DFT results

crystal	space group	case	experiment	method	remark	result
H	Pa-3	at 1 GPa	H2 (P63/mmc) at ambient pressure: highest zone-centre phonon = 4150 cm⁻¹ (coherent Raman spectroscopy of the Q1(0) vibron)	r²SCAN+D3(BJ)	without LO-TO splitting	highest optical phonon frequency at Γ 4409 1/cm
Rb2ZrClI3Br2	Cm	+3% uniaxial strain along [001], other dimensions held	-	HISS	-	calculated band gap 3.39 eV
Ta3In	Pm-3n	-	-	GGA-PBEsol	-	frequency of the lowest Γ-point optical mode (negative values denote imaginary frequencies) 58.24 1/cm
NbAs	I41md	-1% biaxial strain in the (110) plane	unstrained NbAs (I41md): volume = 17.39 Å³/atom (diffraction)	GGA-PBEsol	-	volume per atom 16.9 A^3/atom
TiW	Fd-3m	on the lattice of VW	-	HSE	-	calculated band gap 0.00 eV
Zr2MoCu	P4/mmm	on the lattice of Zr2MoAu	-	HSE	-	calculated band gap 0.00 eV
In3Ga2Al2As7	I-4m2	-	-	TM	doubtful: the cell isn't fully relaxed	calculated band gap 0.69 eV
copper monoxide	P4_2/mmc	+4.5% biaxial strain in the (100) plane, other dimensions held	-	HSE	-	calculated band gap 0.00 eV
MgAl2Se4	P-42m	-	-	rev-vdW-DF2	-	frequency of the lowest Γ-point optical mode (negative values denote imaginary frequencies) 85.50 1/cm; mean κ_lat (T = 300 K) 9.792 W/(m K); phonon thermal conductivity κ_ph in the plane normal to c at room temperature 11.57 W/(m K); c-axis κ_lat at room temperature 6.231 W/(m K); isotropic average of the lattice thermal conductivity tensor at room temperature in the absence of isotopic disorder 10.22 W/(m K)
KSc2NbO6	C2/m	-	-	GGA-PBEsol	without LO-TO splitting	highest optical phonon frequency at Γ 791 1/cm
MgCdGa4O8	F-43m	-	-	GGA-PBEsol	doubtful	directionally averaged hole effective mass (harmonic mean) 3.058 m₀
Ge4As7N	R3	on the lattice of Si4As7N	-	HSEsol	-	calculated band gap 0.00 eV
Zr2InC	R3m	-	-	HSE	-	density of states within about 0.2 eV of the Fermi energy 0.209 states/eV per atom; ⟨v_F⟩ 6.764 10⁵ m/s
AlGa3P2AsSb	Pmm2	-	-	GFN1-xTB (tight binding)	-	bulk modulus B_0 64 GPa
YTiSb	P4/nmm	-	-	HSE	-	density of states within about 0.2 eV of the Fermi energy 0.618 states/eV per atom
Ba2ScZrO6	Fm-3m	-	-	MACE-MPA-0 (machine-learned potential)	-	G_Hill 56.97 GPa; VRH-averaged elastic modulus E 148.1 GPa; ν_VRH 0.300; longitudinal sound velocity v_l (polycrystalline) 5.992 km s⁻¹; S-wave velocity of the polycrystalline material 3.205 km s⁻¹; θ_D from the mean sound velocity 430.5 K